Simulation summary

* B2 TiAu: PBE near-Fermi-level density of states (DOS, window half-width ≈ 0.2 eV) 1.174 states/eV per atom, spin polarization ratio near the Fermi energy 28.84 %, maximum local spin moment 1.110 μ_B; vs experimental value: TiAu (Pmma): ordered moment = 0.15 μB (for Ti, at 2 K, by neutron diffraction, on a polycrystal)
* Hg2Mn3O8 [C2/m]: CHGNet 0.3.0 (machine-learned potential) shear modulus (VRH average) 22.89 GPa, E_Hill 62.49 GPa, νH 0.365, polycrystalline longitudinal elastic wave velocity vl 3.897 km s⁻¹, polycrystalline shear wave velocity 1.797 km s⁻¹, Debye temperature (elastic) 259.7 K
* diiron trioxide (Fe2O3) [R-3c], uniaxial [0001] strain of -3%: PBE mean atomic volume 9 Å3/atom; vs experimental value: unstrained Fe2O3 (R-3c): volume = 10.09 Å³/atom (diffraction)
* CaGaGeH [P3m1]: PBE+D3 effective mass of electrons 0.21 m_0
* FePt3Ni2 [P2/m], -0.8% biaxial strain in the (001) plane: PBEsol near-Fermi-level density of states (DOS, window half-width ≈ 0.4 eV) 1.220 states/eV per atom, spin polarization ratio near the Fermi energy -29.67 %, maximum local spin moment 2.890 μ_B, strain energy 2.602 meV per atom, half-trace of the in-plane stress tensor (compression negative) -3.732 GPa
* Cu6S4SeTe [P3m1]: PBEsol+D3(BJ) near-Fermi-level density of states (DOS, window half-width ≈ 0.4 eV) 0.723 states/eV per atom
* HfVN2 [P4/mmm]: MACE-MPA-0 (machine-learned potential) mean atomic volume 10 Å3/atom
* matlockite-type BaFI [P4/nmm], +0.8% uniaxial strain along [100]: PBEsol+D3(BJ) effective mass of electrons 0.45 m_0
* TiV2NbO8 [C2/m]: PBEsol (remark: doubtful: it includes the strain energy of another functional's geometry) formation energy -2.8 eV/atom
* KAgTa2O6 [R32]: GW (G₀W₀@PBE) computed energy band gap 3.4 eV
* V6FeNi [Pm-3]: optB88-vdW near-Fermi-level density of states (DOS, window half-width ≈ 0.2 eV) 0.869 states/eV per atom
* antimony dioxide (SbO2) [I41/amd]: PBEsol mean atomic volume 15 Å3/atom; vs experimental value: SbO2 (Pna21): volume = 12.81 Å³/atom (diffraction)
* SrAl2HfO6 [R32]: SevenNet-l3i5 (machine-learned potential) mean atomic volume 10 Å3/atom
* Sr2InTaO6 [P4/mmm]: r2SCAN (remark: doubtful) hole conductivity effective mass (directional harmonic mean) 0.631 m_0
* PbCd2F6 [I4/mmm], +1.5% (001) biaxial strain: PET-MAD-S 1.6 (machine-learned potential) strain energy 3.223 meV per atom, half-trace of the in-plane stress tensor (compression negative) 2.373 GPa
* In3As2Sb [P3m1]: PET-OMat-S (machine-learned potential) formation energy -0.2 eV/atom
* diamond cubic elemental silicon: PBE mean atomic volume 20 Å3/atom; vs experimental value: volume = 20.02 Å³/atom (298 K, diffraction)
* CsHClF [Ima2]: HSE06 computed min. direct gap 6.634 eV
* Pb2ZrTiO6 [I4mm], +1% biaxial strain in the (100) plane: PBEsol mean atomic volume 14 Å3/atom
* InGa2P3 [P63mc]: PBE elastic stiffness constant C33 155.8 GPa, elastic stiffness constant C44 34.10 GPa, νH 0.248, HV (empirical estimate) 6.243 GPa, polycrystalline longitudinal elastic wave velocity vl 5.398 km s⁻¹, polycrystalline shear wave velocity 3.124 km s⁻¹
* In5BN6 [P31m]: PET-MAD-S 1.6 (machine-learned potential) bulk modulus B 166 GPa
* CsHgBr3 [P63mc]: r2SCAN (remark: doubtful: it includes the strain energy of another functional's geometry) energy relative to the Pm-3m phase -1.35 meV per atom
* ScBN2 [R3m]: PBE lowest optical phonon frequency at Γ (imaginary shown as negative) 155.9 cm-1
* Y6FeCo2Ni15 [R3m]: PBE formation energy -0.3 eV/atom
* Na2NBr [P-6m2]: r2SCAN near-Fermi-level density of states (DOS, window half-width ≈ 0.2 eV) 0.307 states/eV per atom
* yttrium palladium borocarbide (YPd2B2C) [I4/mmm]: AM05 near-Fermi-level density of states (DOS, window half-width ≈ 0.2 eV) 0.446 states/eV per atom
* iron dibromide (FeBr2) [P-3m1], constrained to the FeCl2 lattice: r2SCAN+rVV10 near-Fermi-level density of states (DOS, window half-width ≈ 0.2 eV) 0.605 states/eV per atom, mean carrier speed at the Fermi energy 1.987 10⁵ m/s, spin polarization ratio near the Fermi energy -100 %, maximum local spin moment 3.532 μ_B; vs experimental value: unstrained FeBr2 (hexagonal, P-3m1): ordered moment = 4.4 μB (for Fe, neutron diffraction)
* PtPdMg2 [C2/m]: PBE theoretical density 8.746 g/cc, avg. NN distance rNN 2.722 Å, length of lattice vector a 8.548 Å, lattice constant b 3.011 Å, unit-cell parameter c 5.270 Å, conventional unit-cell parameter β 101.4 deg
* Hf4ZrC2N3 [Imm2], +0.5% biaxial strain in the (001) plane: PBE computed energy band gap 0.0 eV
* Zr2N2S [P-3m1], +2.4% (11-20) biaxial strain: PBEsol lowest optical phonon frequency at Γ (imaginary shown as negative) 149.9 cm-1
* C3Si [P-4m2], +2% (001) biaxial strain: RPBE computed min. direct gap 1.745 eV
* GeSiO4 [C2], pressure: 12 GPa: r2SCAN+D3(BJ) (remark: doubtful) hole conductivity effective mass (directional harmonic mean) 3.076 m_0